First-principles data

- Ba4Ge3O10 (space group I4/mmm): SevenNet-0 (machine-learned potential) mean atomic volume 13.8 Å³ per atom
- PbHfSiO5 (space group C2/c), +0.75% biaxial strain in the (100) plane: DFT (r2SCAN) mean atomic volume 13.7 Å³ per atom
- Zn2BeCd3Se6 (space group P3m1): hybrid DFT (HSE06) mean atomic volume 24.9 Å³ per atom
- Ba2SnTe3 (space group C2/c), at 1.5 GPa: hybrid DFT (HSE06) mean atomic volume 38.8 Å³ per atom
- Au5Co (space group Cmmm), spins alternating (001) planes: DFT (PBEsol) mean atomic volume 16.1 Å³ per atom
- Au8Pb2Sb (space group C2/m): DFT (PBEsol) mean atomic volume 20.5 Å³ per atom
- Zr6GeSb2 (space group P-6): DFT (PBEsol) mean atomic volume 21.3 Å³ per atom
- BaPdZn3 (space group Pm-3m), at 2 GPa: MACE-MPA-0 (machine-learned potential) mean atomic volume 23.7 Å³ per atom
- C5H6IN3O2 (space group P212121): rVV10 mean atomic volume 12.0 Å³ per atom; vs measured: volume 12.28 Å³/atom (173 K, diffraction)
- niobium dioxide (space group Pbca): DFT (PBEsol) mean atomic volume 11.5 Å³ per atom; vs measured: NbO2 (I41/a): volume 11.72 Å³/atom (diffraction)
- Ta4Mo3Ir (space group Pmmm): r²SCAN+SOC mean atomic volume 16.5 Å³ per atom
- NbMoIr6 (space group P-6m2), +1.6% uniaxial strain along [1-100]: DFT (r2SCAN) mean atomic volume 14.8 Å³ per atom